First-principles data

According to HSE06, bismuth at the sulfur position (BiS) in tetragonal Cd4SSeTe2 (I-42m) (1 in every 4 substituted) has a calculated maximum bandgap in the neighbourhood of the Fermi energy of 0.743 eV and a calculated gap between the highest occupied and lowest unoccupied levels of 0.000 eV.

According to HSE06+D3(BJ), Br substituting for O (3-fold site) in orthorhombic CuGeO3 (Pmma) (1 in 18) (remark: not the ground state) has a calculated maximum bandgap in the neighbourhood of the Fermi energy of 1.878 eV, a calculated gap between the highest occupied and lowest unoccupied levels of 0.019 eV, a cell spin magnetic moment of 5 μ_B and a maximum local spin moment of 0.775 μ_B. Experimentally, undoped CuGeO3 (Pmma) has an optical gap of 3.5 eV (roughly, at an unstated temperature, from the absorption edge).

According to HSE06+SOC, gallium(III) phosphide has a calculated maximum bandgap in the neighbourhood of the Fermi energy of 2.350 eV and a calculated gap between the highest occupied and lowest unoccupied levels of 2.350 eV. In the lab, GaP (F-43m) shows a band gap of 2.25 eV (p-type).

At the HSE06 level, silver at the copper position (AgCu) in monoclinic Ba2Cu2Cd2S5 (C2/m) (1 in every 6 substituted) shows a calculated maximum bandgap in the neighbourhood of the Fermi energy of 2.111 eV and a calculated gap between the highest occupied and lowest unoccupied levels of 2.111 eV. Experimentally, undoped Ba2Cu2Cd2S5 (C2/m) has a band gap of 2.21 eV (UV-vis diffuse reflectance).